formula  symmetry  case  theory  remark  result  experimental value
SnTiNb2S8  P3m1  -  DFT-LDA  -  calculated VBM–CBM gap 0.00 eV  -
Mn₆Os₇Ga₁₆  Fm3̄m, #225  -  DFT (PBE)  -  volume per atom 15.2 Å^3/atom  -
Ba2ZrTiO6  P4/mmm  -2.4% biaxial strain in the (110) plane, other dimensions held  SevenNet-0+D3(BJ) (machine-learned potential)  -  strain energy Es 21.57 meV/atom; mean in-plane normal stress in the tension-positive convention -10.98 GPa  -
ordered NbAs₀.₂₅P₀.₇₅  C2, #5  biaxially strained by +1.5% in the (001) plane  DFT (PBE)  doubtful  density of states within about 0.2 eV of the Fermi energy 0.137 states/eV per atom  -
ordered W₀.₂₅Mo₀.₇₅S₁.₂₅Se₀.₇₅  Cm, #8  biaxially strained by +2.4% in the (100) plane  MACE-MPA-0+D3(BJ) (machine-learned potential)  -  volume per atom 19.4 Å^3/atom  -
CoNiSi₄  P4/mmm, #123  biaxially strained by +2% in the (001) plane  MACE-MPA-0 (machine-learned potential)  -  volume per atom 13.3 Å^3/atom  -
CrCuAs  P6̄2m, #189  -  r2SCAN meta-GGA  not the ground state; doubtful: it includes the strain energy of another functional's geometry  ΔEf -0.13 eV/atom  -
MnS₂  Fd3̄m, #227  AFM, alternating (001) planes  DFT (PBE)  -  volume per atom 18.4 Å^3/atom  MnS2 (Pa-3): volume 18.76 Å³/atom (diffraction)
HfSiC₂  R3m, #160  biaxially strained by +2.25% in the (0001) plane  HSE06@PBE  -  calculated Eg^dir 2.244 eV  -
Ta5Nb2Ru7  P4/mmm  +4.5% biaxial strain in the (001) plane  revPBE  -  calculated VBM–CBM gap 0.00 eV  -
CrVO4-type PVO₄  Cmcm, #63  FM spin arrangement  rSCAN  -  total magnetic moment per atom 0.33 μB/atom  -
full-Heusler Ni₂MnSn  -  -  r2SCAN meta-GGA  -  density of states within about 0.2 eV of the Fermi energy 0.517 states/eV per atom; Fermi-surface average of vF 5.711 10⁵ m/s; spin polarisation near the Fermi level -23.74 %; highest spin moment of any atom 3.882 Bohr magnetons  -
Fe6Co5Ni  Cmmm  -  EAM (force field)  -  volume per atom 11.4 Å^3/atom  -
CaZnO2  R3m  -  DFT (PBEsol)  -  density ρ 3.944 g/cc; average nearest-neighbor distance 2.028 angstrom; a 3.447 angstrom; c 16.87 angstrom; average distance from the Ca site to its 4 nearest neighbors 2.182 angstrom  -
ZrSiO₄  F4̄3m, #216  -  MS2  -  calculated VBM–CBM gap 5.23 eV  ZrSiO4 (phase not stated): band gap 6.5 eV (approximate)
filled skutterudite LaFe₄Sb₁₂  -  -  PW91  -  density of states within about 0.4 eV of the Fermi energy 0.358 states/eV per atom  -